Q: What does PBEsol give for MoN [F-43m]?
A: The average volume per atom is 12.2 Å3/atom.
Experiment gives MoN (P63mc) a volume of 10.01 Å³/atom (diffraction).

Q: What does r2SCAN give for ZrPt5Co2 [I4/mmm] (no spin)?
A: The density of states N(E) averaged over approximately EF ± 0.4 eV is 1.375 states/eV per atom and the total energy with respect to the ferromagnetically initialised solution is 819.1 meV per Co atom.

Q: What does TM give for tetragonal CdHgSe2 (cadmium mercury selenide) [P4/mmm]?
A: The density of states N(E) averaged over approximately EF ± 0.4 eV is 0.398 states/eV per atom.

Task: estimate the PBEsol result for monoclinic Cd2SnZn2Te5 (cadmium tin zinc telluride) [Cc].
Answer: directional harmonic mean hole mass ⟨1/mh*⟩⁻¹ 0.569 m₀

Task: estimate the BEEF-vdW result for tetragonal V5Zn2Al intermetallic [I4/mmm].
Answer: formation energy per atom -0.06 eV atom⁻¹

Task: estimate the r2SCAN result for tetragonal La2CoNiCu2Si4 [P4mm] (remark: doubtful).
Answer: density of states N(E) averaged over approximately EF ± 0.2 eV 0.496 states/eV per atom

Task: estimate the PBEsol result for GaAl2Sb3 [P3m1] (P3m1 order with 33% unlike pairs).
Answer: formation energy per atom -0.12 eV atom⁻¹

Task: estimate the TPSS result for orthorhombic Ag7Al intermetallic [Fmmm] (remark: doubtful: it includes the strain energy of another functional's geometry).
Answer: formation energy per atom -0.04 eV atom⁻¹

Task: estimate the r2SCAN result for hexagonal SrCuSb (strontium copper antimonide) [P6_3/mmc].
Answer: average volume per atom 26.1 Å3/atom

Q: What does GAM give for tetragonal FeNi9Zn2 intermetallic [P4/mmm]?
A: The net spin moment is 0.60 μ_B/atom.

Q: What does HISS give for orthorhombic CuNiO2 (copper nickel oxide) [Pmmm]?
A: The density of states N(E) averaged over approximately EF ± 0.4 eV is 0.209 states/eV per atom.

Q: What does r²SCAN+D3(BJ) give for monoclinic C5H4N2O2 [P2_1/m]?
A: The a is 5.934 Å, the unit cell dimension c is 7.423 Å, the crystal density is 1.667 g/cm3, the ⟨dNN⟩ is 1.155 Å and the β angle of the conventional unit cell is 111.4 °.
In the lab, it shows a = 6.008, b = 6.352, c = 7.483 Å (single crystal, 293 K, single-crystal X-ray diffraction, on the paper's own axes).

Task: estimate the r²SCAN+D3(BJ) result for C4H8N2Te4 [C2/m].
Answer: min. optical phonon freq. at Γ (imag. as negative) 25.22 cm-1

Q: What does r2SCAN give for monoclinic SnMoS2Se2 [Pm]?
A: The density of states N(E) averaged over approximately EF ± 0.2 eV is 0.291 states/eV per atom.

Task: estimate the r2SCAN result for Pb5SSe2Te2 [R-3m] (R-3m order with 14% unlike pairs).
Answer: formation energy per atom -0.60 eV atom⁻¹

Task: estimate the HSE06 result for CrMoAs2 [Pmc21] (at 12 GPa).
Answer: density of states N(E) averaged over approximately EF ± 0.2 eV 0.370 states/eV per atom

Q: What does rVV10 give for monoclinic C7H4Br2O [P2_1/m] (-1.5% biaxial strain parallel to (010))?
A: The average volume per atom is 12.3 Å3/atom.
In experiments on unstrained C7H4Br2O (P21/m), the volume is 12.96 Å³/atom (123 K, diffraction).

Task: estimate the r2SCAN result for hexagonal zinc telluride [P6_3/mmc] (pressure: 2 GPa).
Answer: average volume per atom 27.9 Å3/atom
As measured, ZnTe (F-43m) at ambient pressure has a volume of 28.22 Å³/atom (diffraction).

Q: What does DD-r²SCANH give for rhombohedral TlTaF6 (thallium tantalum fluoride) [R-3]?
A: The calculated band gap is 8.49 eV.

Task: estimate the HSE06+D3 result for NbOI2 [C2/m].
Answer: calculated band gap 1.58 eV
When NbOI2 (C2) is measured, the optical gap is 1.74 eV (nanostructure, 100 nm, optical absorption).

Task: estimate the PBEsol result for tetragonal Sr2TaO4 (strontium tantalum oxide) [I4/mmm] (uniaxial strain ε = -1.5% along [100]).
Answer: average volume per atom 14.3 Å3/atom

Q: What does r²SCAN+rVV10 give for rhombohedral Ca2MnCl6 (calcium manganese chloride) [R-3] (remark: doubtful)?
A: The directional harmonic mean hole mass ⟨1/mh*⟩⁻¹ is 5.624 m₀.

Q: What does r2SCAN give for Cr2CoB2 [Immm]?
A: The density of states N(E) averaged over approximately EF ± 0.2 eV is 0.689 states/eV per atom.

Q: What does LDA give for monoclinic MgPb3S4 (magnesium lead sulfide) [C2/m] (+2% biaxial strain parallel to (001))?
A: The directional harmonic mean hole mass ⟨1/mh*⟩⁻¹ is 0.245 m₀.